Simulation summary

LDA run on α-Ti in P63/mmc, +2.4% biaxial strain in the (0001) plane finished: theoretical energy band gap = 0.00 eV [experiment: unstrained Ti (P63/mmc): band gap 0 eV (a metal, no gap)]
PBEsol run on TiZr2O6 in I4/mmm finished: theoretical energy band gap = 1.47 eV
PBE run on As3 B1 Ga1 In1 in P3m1, trigonal finished: theoretical energy band gap = 0.00 eV
PBE run on Mo2 N4 Ti1 V1 in P-6m2, hexagonal, strained +2.25% in shear between [11-20] and [0001] finished: theoretical energy band gap = 0.00 eV
PBE run on Al2 Ba1 Hf1 O6 in P4/mmm, tetragonal, cell parameters taken from BaFe₂HfO₆ finished: theoretical energy band gap = 2.05 eV
GW (G0W0@PBE) run on ReO3-type tungsten trioxide, (001)-plane biaxial strain: +2%, cell clamped out of plane finished: theoretical energy band gap = 0.69 eV [experiment: unstrained WO3 (P21/c): band gap 2.7 eV (indirect)]
r2SCAN run on Fe3 Ni1 Pd1 Pt1 in P3m1, trigonal finished: theoretical energy band gap = 0.00 eV
PBE run on Sb4 Sr1 Zn4 Zr1 in P2/m, monoclinic finished: theoretical energy band gap = 0.00 eV